First-principles data

According to PET-OMat-S (machine-learned potential), Sr2MgS3 in P-3m1 has a lowest zone-centre optic mode frequency (negative when imaginary) of 84.44 cm-1, an average lattice thermal conductivity at room temperature of 2.251 W/(m K), a phonon thermal conductivity perpendicular to the c-axis at room temperature of 2.111 W/(m K), a lattice thermal conductivity in the c direction at room temperature of 2.530 W/(m K) and a directionally averaged lattice thermal conductivity at room temperature without isotope scattering of 2.260 W/(m K). According to PET-OMat-S (machine-learned potential), K2TiBr4Cl2 in I4/mmm has a lowest zone-centre optic mode frequency (negative when imaginary) of -32.05 cm-1. According to GGA-PBEsol, Ca3NbN3 in Cmcm has a lowest zone-centre optic mode frequency (negative when imaginary) of 39.20 cm-1, an average lattice thermal conductivity at room temperature of 6.082 W/(m K) and a directionally averaged lattice thermal conductivity at room temperature without isotope scattering of 6.112 W/(m K). At the LDA level, YPdAs in F-43m shows a lowest zone-centre optic mode frequency (negative when imaginary) of 163.2 cm-1. At the r2SCAN+D3(BJ) level, HfVSe2Te2 in P-3m1 shows a lowest zone-centre optic mode frequency (negative when imaginary) of 28.55 cm-1. According to GGA-PBEsol, V2Rh3 in Immm (under 8 GPa pressure) has a lowest zone-centre optic mode frequency (negative when imaginary) of 99.07 cm-1. At the PET-OMat-S (machine-learned potential) level, La2GaCoO6 in R-3 shows a lowest zone-centre optic mode frequency (negative when imaginary) of 70.30 cm-1. At the GGA-PBEsol level, GePb2Si2C4Sn in P1 (+0.5% [001] uniaxial strain) shows a lowest zone-centre optic mode frequency (negative when imaginary) of 84.35 cm-1. According to GGA-PBEsol, ferroelectric LiNbO3 in R3c (+0.5% biaxial strain in the (0001) plane) has a lowest zone-centre optic mode frequency (negative when imaginary) of 146.1 cm-1, an average lattice thermal conductivity at room temperature of 3.780 W/(m K), a phonon thermal conductivity perpendicular to the c-axis at room temperature of 3.400 W/(m K), a lattice thermal conductivity in the c direction at room temperature of 4.540 W/(m K) and a directionally averaged lattice thermal conductivity at room temperature without isotope scattering of 3.784 W/(m K). Experiment gives unstrained LiNbO3 (R3c) a thermal conductivity of 5.234 W/(m K) (295 K), a thermal conductivity of 4.5 W/(m K) (single crystal, in the basal plane, 300 K) and a thermal conductivity of 4.4 W/(m K) (single crystal, along c, 300 K). According to PET-OMat-S+D3(BJ) (machine-learned potential), Ba3PtO4 in I4/mmm has a lowest zone-centre optic mode frequency (negative when imaginary) of 40.76 cm-1. According to r²SCAN, Mg2CdO3 in P-3m1 ((10-10) biaxial strain, ε = +1.6%) has a lowest zone-centre optic mode frequency (negative when imaginary) of 122.1 cm-1, an average lattice thermal conductivity at room temperature of 8.617 W/(m K), a phonon thermal conductivity perpendicular to the c-axis at room temperature of 9.673 W/(m K) and a directionally averaged lattice thermal conductivity at room temperature without isotope scattering of 8.849 W/(m K). At the r²SCAN level, Fe6AlGaSi4 in I4/mmm (+1.5% uniaxial strain along [001]) shows a lowest zone-centre optic mode frequency (negative when imaginary) of 146.7 cm-1. At the r²SCAN level, NbO in Pm-3m (+1% uniaxial strain along [111], other dimensions held) shows a lowest zone-centre optic mode frequency (negative when imaginary) of 126.7 cm-1. At the r²SCAN level, Sr2GeTe2F2 in P-4m2 shows a lowest zone-centre optic mode frequency (negative when imaginary) of 34.45 cm-1. According to r²SCAN, VRh in Cmmm (+0.8% uniaxial strain along [001]) has a lowest zone-centre optic mode frequency (negative when imaginary) of 141.9 cm-1. At the r2SCAN+D3(BJ) level, Ba3AsBr3 in Pm-3m shows a lowest zone-centre optic mode frequency (negative when imaginary) of 25.81 cm-1 and a linear birefringence (e-ray index minus o-ray index) of 0.000.